- LiMgCl2Br (space group P2_1/m): r2SCAN+rVV10 cell volume per atom 21.8 Å³/atom
- HfTiO4 (hafnium titanate) (space group I4_1md): vdW-DF-cx cell volume per atom 11.5 Å³/atom
- Ba2CdP2 (space group Ibam): DFT-r2SCAN cell volume per atom 30.8 Å³/atom
- CaRuIrSi2 (space group I-4m2): DFT-PBEsol cell volume per atom 16.5 Å³/atom
- AuGaSe2 (space group I-42m): PET-OMAD-S (machine-learned potential) cell volume per atom 25.6 Å³/atom
- Ge2Si (space group Cmc2_1): DFT-PBEsol cell volume per atom 21.9 Å³/atom
- Ca2La2Pd2CuAg (space group Cm): DFT-r2SCAN cell volume per atom 25.3 Å³/atom
- Ag4Zn (space group C2/m): MACE-MPA-0 (machine-learned potential) cell volume per atom 17.4 Å³/atom
- ZrRuPdGa (space group I-4m2): DFT-r2SCAN cell volume per atom 15.8 Å³/atom
- stishovite (silicon(IV) oxide): LDA+U cell volume per atom 7.7 Å³/atom [experimental value: volume 7.77 Å³/atom (300 K, diffraction)]
- BAl2InSb2As2 (space group P2): PET-OMat-S (machine-learned potential) cell volume per atom 25.2 Å³/atom
- CsRbIn2O2 (space group Cm): DFT-r2SCAN cell volume per atom 26.7 Å³/atom
- SiTe2 (silicon ditelluride) (space group P4_12_12): DFT-HSE06 (remark: doubtful: two programs disagree under PBEsol) cell volume per atom 34.1 Å³/atom
- CsAu2F7 (space group C2/c): DFT-PBEsol cell volume per atom 19.2 Å³/atom
- Ti4PdAu (space group P4/mmm): PET-OMat-S (machine-learned potential) cell volume per atom 16.7 Å³/atom
- Ta5Mn4Rh (space group P4/mmm): MACE-MPA-0 (machine-learned potential) cell volume per atom 14.7 Å³/atom